At the SevenNet-0 (machine-learned potential) level, Ga4Pb3CaO10 (P1, #1) (remark: without LO-TO splitting) shows an ω_max(Γ) of 692 cm-1.
According to r²SCAN, BiLaO4 (C2/c, #15) (remark: without LO-TO splitting) has an ω_max(Γ) of 625 cm-1.
According to MACE-MPA-0+D3(BJ) (machine-learned potential), ordered Mg0.2Cd0.2Zn0.6O (R3m, #160) (remark: without LO-TO splitting) has an ω_max(Γ) of 598 cm-1.
At the HSE06+D3 level, CaClI (C2/m, #12) (remark: without LO-TO splitting) shows an ω_max(Γ) of 239 cm-1.
According to r²SCAN, VNi5 (Cmmm) (remark: without LO-TO splitting) has an ω_max(Γ) of 288 cm-1.
According to GGA-PBEsol, HfTi3C4 (Pm-3m) (remark: without LO-TO splitting) has an ω_max(Γ) of 677 cm-1.
At the GGA-PBEsol level, chalcopyrite CdGeP2 (-1% biaxial strain in the (001) plane) (remark: without LO-TO splitting) shows an ω_max(Γ) of 381 cm-1.
At the r²SCAN level, La4SnGe3 (Cm) (-2% biaxial strain in the (010) plane) (remark: without LO-TO splitting) shows an ω_max(Γ) of 172 cm-1.
At the SevenNet-0 (machine-learned potential) level, Co2MnLa (R-3m, #166) (remark: without LO-TO splitting) shows an ω_max(Γ) of 227 cm-1.
According to r²SCAN, Co9TiTa2 (P-3m1, #164) (+3% biaxial strain in the (0001) plane) (remark: without LO-TO splitting) has an ω_max(Γ) of 286 cm-1.
At the HSE level, NbSi2 (Cmcm, #63) (remark: without LO-TO splitting) shows an ω_max(Γ) of 446 cm-1.
According to HISS, PdYP (P6_3/mmc, #194) (+3% biaxial strain in the (0001) plane) (remark: without LO-TO splitting) has an ω_max(Γ) of 265 cm-1.
At the r²SCAN level, KTlI2 (R3m) (+3% uniaxial strain along [11-20]) (remark: without LO-TO splitting) shows an ω_max(Γ) of 107 cm-1.
At the GGA-PBEsol level, Ga2ZnCu3 (P4/mmm, #123) (on the lattice of Ir3ZnGa2) (remark: without LO-TO splitting) shows an ω_max(Γ) of 172 cm-1.
At the r²SCAN level, ordered Ta0.4Nb0.6 (Fmmm, #69) (remark: without LO-TO splitting) shows an ω_max(Γ) of 163 cm-1.
According to r²SCAN, ordered In0.5Ga0.5Sb (R3m, #160) (remark: without LO-TO splitting) has an ω_max(Γ) of 214 cm-1.
According to HSE, NbRu5 (P-62m) (remark: without LO-TO splitting) has an ω_max(Γ) of 234 cm-1.
At the PET-OMat-S (machine-learned potential) level, Ga2ZnMgSr (I-4m2, #119) (at 1 GPa) (remark: without LO-TO splitting) shows an ω_max(Γ) of 237 cm-1.
At the GGA-PBEsol level, Ba2HfS4 (I4/mmm) (-2.25% biaxial strain in the (001) plane, other dimensions held) (remark: without LO-TO splitting) shows an ω_max(Γ) of 424 cm-1.
In the lab, unstrained SiO2 (P42/mnm) shows a highest zone-centre phonon of 966.2 cm⁻¹ (Raman). According to PET-OMat-S+D3(BJ) (machine-learned potential), beta-cristobalite SiO2 (I-42d) (+1.5% shear strain between [110] and [001]) (remark: without LO-TO splitting) has an ω_max(Γ) of 1082 cm-1.
According to GGA-PBEsol, MgAgSe2O6 (C2/m) (-1.2% uniaxial strain along [100]) (remark: without LO-TO splitting) has an ω_max(Γ) of 894 cm-1.
At the DFT-LDA level, TaCu2Al (P4/mmm) (remark: without LO-TO splitting) shows an ω_max(Γ) of 302 cm-1.
According to PET-OMAD-S (machine-learned potential), TiLaSi3 (P6_3/mmc, #194) (remark: without LO-TO splitting) has an ω_max(Γ) of 453 cm-1.
At the GGA-PBEsol level, Cu2S (Pn-3m, #224) (remark: without LO-TO splitting) shows an ω_max(Γ) of 448 cm-1.